Simulation summary

According to GGA-PBEsol, the Rh-Co compound RhCo (Pm-3m, cubic) has a volume per atom of 12.5 Å³ per atom.

At the PET-OMAD-S+D3(BJ) (machine-learned potential) level, Ag2GeSTe2 (Cmc2_1, orthorhombic) (-0.8% uniaxial strain along [100]) shows a volume per atom of 25.5 Å³ per atom.

At the r²SCAN level, the gold zinc silicide Au5Zn4Si (P4/mmm, tetragonal) shows a volume per atom of 15.9 Å³ per atom.

According to HSE06, the magnesium lead zinc telluride MgPbZn4Te6 (P3m1, trigonal) has a volume per atom of 32.3 Å³ per atom.

According to EAM (force field), the Co-Ag-Cu compound CoAg2Cu2 (I4/mmm, tetragonal) (+2% biaxial strain in the (001) plane) has a volume per atom of 14.3 Å³ per atom.

At the PET-OMAD-S (machine-learned potential) level, the copper mercury scandium selenide CuHg2ScSe4 (Cm, monoclinic) shows a volume per atom of 25.8 Å³ per atom.

At the r²SCAN level, the hafnium nitride HfN (P-62m, hexagonal) (+3% biaxial strain in the (0001) plane) shows a volume per atom of 13.2 Å³ per atom. When unstrained HfN (Fm-3m) is measured, the volume is 11.53 Å³/atom (diffraction).

According to r²SCAN+rVV10, Mg2Ge2Se3Te3 (Cm, monoclinic) (+1% biaxial strain in the (001) plane) has a volume per atom of 26.9 Å³ per atom.

According to r²SCAN, Ga5AlP3As3 (P3m1, trigonal) has a volume per atom of 21.5 Å³ per atom.

At the r²SCAN level, the Sr-Ca-Co-In compound SrCaCo2In8 (Pmm2, orthorhombic) shows a volume per atom of 22.8 Å³ per atom.

At the GGA-PBEsol level, the Zn-Rh compound ZnRh7 (Fm-3m, cubic) shows a volume per atom of 13.5 Å³ per atom.

At the r²SCAN+D3(BJ) level, In2B3N4As (Imm2, orthorhombic) (+1.5% biaxial strain in the (001) plane) shows a volume per atom of 11.7 Å³ per atom.